Crystal & Space group & Case & Functional & Remark & Result & experiment \\
\hline
ordered In$_{0.5}$Ga$_{0.5}$S$_{0.25}$Se$_{0.75}$ & P3m1 & - & DFT-LDA & - & theoretical largest energy gap near the Fermi level 0.460 eV; theoretical HOMO-LUMO gap 0.460 eV & - \\
Ti$_{2}$Al & P$\bar{6}$2m & $\mathrm{Ti_{Al}}$ (q = 0) center, 36-atom cell, Al-rich growth conditions & SG4 & doubtful: it includes the strain energy of another functional's geometry & ΔE$_{f}$ 0.9 eV & - \\
CoNiCu2 & P-6m2 & Zn substituting for Co, 25% Zn & DFT (PBEsol) & - & average DOS within approximately ±0.4 eV of the Fermi level 0.960 states/eV per atom; spin polarization near the Fermi level -32.58 %; M$_{tot}$ per cell 5.17 μB; highest spin magnetic moment among all atomic sites 1.649 μB & - \\
KH$_{4}$F$_{5}$ & I4$_{1}$/a & $\mathrm{Cs_{K}}$ center, 1 out of 4 & r2SCAN meta-GGA & - & theoretical largest energy gap near the Fermi level 8.344 eV; theoretical HOMO-LUMO gap 8.344 eV & - \\
Y$_{4}$GeBiSe$_{2}$ & P2/m & $\mathrm{C_{i}}$ (q = 0) center, 32-atom supercell & r2SCAN meta-GGA & - & average DOS within approximately ±0.4 eV of the Fermi level 0.281 states/eV per atom & - \\
V$_{5}$Ga$_{3}$ & I$\bar{4}$m2 & (100) facet, 9.1 Å thick film & N12 & doubtful: it includes the strain energy of another functional's geometry & surface energy 2.4 J/m² & - \\
Ti$_{3}$Ga & Pm$\bar{3}$n & $\mathrm{Ti_{Ga}}$ (q = 0) center, 32-atom cell, Ti-rich growth conditions & r2SCAN meta-GGA & - & ΔE$_{f}$ 0.5 eV & - \\
CsScS$_{2}$ & P6$_{3}$/mmc & - & r2SCAN+rVV10 & - & E$_{f}$ -2.1 eV/atom & - \\
CoAu$_{3}$Al$_{6}$ & P3m1 & - & BEEF-vdW & - & average DOS within approximately ±0.2 eV of the Fermi level 0.217 states/eV per atom & - \\
magnesium sulphide & F$\bar{4}$3m & - & rVV10 & - & volume per atom 23 Å3/atom & MgS (Fm-3m): volume = 17.61 Å³/atom (diffraction) \\
Ti$_{5}$Hf$_{2}$C$_{2}$N$_{5}$ & P$\bar{1}$ & $\mathrm{Va_{N}}$ (q = 0) center (next to 3 Hf and 3 Ti), 28-atom supercell & HISS+SOC & - & average DOS within approximately ±0.4 eV of the Fermi level 0.259 states/eV per atom & - \\
SrPb$_{2}$SnO & P4/mmm & - & SevenNet-l3i5 (machine-learned potential) & - & Hill shear modulus 13.79 GPa; Young's modulus (Voigt–Reuss–Hill average) 37.71 GPa; maximum zone-centre vibrational frequency of the computational cell 320.0 cm-1; Poisson's ratio (Hill) 0.367; polycrystalline longitudinal sound velocity 2.888 km/s; S-wave velocity of the polycrystalline material 1.324 km/s & - \\
Hf$_{4}$ZnInN$_{2}$ & P$\bar{6}$m2 & $\mathrm{Hf_{Zn}}$ (q = 0) center, pure-element reservoirs, 32-atom supercell & HSE06 hybrid DFT & doubtful: it includes the strain energy of another functional's geometry & ΔE$_{f}$ 1.3 eV & - \\
spinel magnesium orthosilicate & - & $\mathrm{Rh_{Mg}}$ center, 1 out of 8 & TASK & doubtful & theoretical largest energy gap near the Fermi level 1.675 eV & undoped Mg2SiO4 (forsterite, olivine, Pnma): band gap = 8.8 eV (approximate) \\
La$_{5}$P$_{4}$S & I4/mmm & (110) facet, 11.9 Å thick film & DFT (PBEsol) & - & vacuum work function 3.2 eV & - \\
MoPt$_{2}$ & Cmcm & $\mathrm{O_{i}}$ (q = 0) center, 36-atom cell, Pt-rich growth conditions & DFT (PBEsol) & - & ΔE$_{f}$ 1.5 eV & - \\
Sc$_{4}$AgCu$_{2}$Zn & R$\bar{3}$m & $\mathrm{Cd_{Cu}}$ center, 1 out of 8 & BEEF-vdW & - & average DOS within approximately ±0.4 eV of the Fermi level 0.953 states/eV per atom & - \\
Rb2Ni3S4 & Fmmm & - & DFT (PBEsol) & - & volume per atom 22 Å3/atom & - \\
TaMoAs$_{2}$ & P$\bar{3}$m1 & (10$\bar{1}$0) facet, 5.7 Å thick film & HSE06 hybrid DFT & - & vacuum work function 4.7 eV & - \\
CdPSe2S & C2/m & sheet, 1 layer & DFT-LDA & - & hole conductivity effective mass (directional harmonic mean) 0.542 m₀ & - \\
FePt$_{4}$ & I4/m & - & EAM (force field) & - & bulk modulus 283 GPa & - \\
Sr$_{2}$MgAu$_{4}$Si$_{3}$ & P$\bar{4}$m2 & - & r2SCAN meta-GGA & - & unit cell dimension a 4.402 Å; c lattice constant 10.61 Å & - \\
MgCu$_{2}$Zn$_{10}$ & P$\bar{1}$ & $\mathrm{Au_{Cu}}$ center (site 2 of 2), 1 out of 4 & BEEF-vdW & - & average DOS within approximately ±0.4 eV of the Fermi level 0.278 states/eV per atom & - \\
CaFe$_{4}$Al$_{8}$ & C2/m & - & TASK & - & average DOS within approximately ±0.4 eV of the Fermi level 0.429 states/eV per atom; spin polarization near the Fermi level -43.66 %; highest spin magnetic moment among all atomic sites 2.331 μB & CaFe4Al8 (I4/mmm): ordered moment = 0.714 μB (for Fe, 4 K, neutron powder diffraction) \\